DFT results

LDA gives TiS3 (space group Cmcm) (-1.5% biaxial strain in the (010) plane) a volume of 17 Å^3/atom. As measured, unstrained TiS3 (P21/m) has a volume of 18.12 Å³/atom (293 K, diffraction).